Simulation summary

formula	symmetry	case	experiment	method	mean atomic volume [Å^3/atom]
rock-salt NaBr	Fm-3m	-	volume = 26.65 Å³/atom (305 K, diffraction)	LDA	24.3
gamma-GaSe	R3m	-1.6% isotropic strain within the (0001) plane	unstrained GaSe (P63/mmc): volume = 24.13 Å³/atom (diffraction)	PBE+D3(BJ)	24.0
C15 Laves phase TaV<sub>2</sub>	-	ε_[001] = +1%, uniaxial	unstrained TaV2 (Fd-3m): volume = 15.29 Å³/atom (diffraction)	GGA-PBEsol	14.6
tetragonal Mo2 Pd1 Ru1	P4/mmm	-	-	GGA-PBE	15.6
Si2GeSn	R3m	-	-	r²SCAN	24.1
Cu2GaAlO4	Pc	-	-	PBE+D4	11.5
Zn2SSe	P3m1	-2.4% biaxial strain in the (0001) plane	-	GGA-PBEsol	20.1
α-SbO<sub>2</sub>	-	-	volume = 12.81 Å³/atom (diffraction)	MACE-MPA-0 (machine-learned potential)	13.7
orthorhombic ordered W<sub>0.6</sub>Mo<sub>0.4</sub>	Fmmm	-	-	EAM (force field)	15.8
sc As	-	-	As (R-3m): volume = 21.30 Å³/atom (4 K, diffraction)	GGA-PBE	20.4
orthorhombic S1 Se2 Sn4 Te1	Pmm2	+2% isotropic strain within the (001) plane	-	GGA-PBEsol	27.5
monoclinic Hg2 Pb3 Se5	C2/m	-	-	MACE-MPA-0 (machine-learned potential)	28.0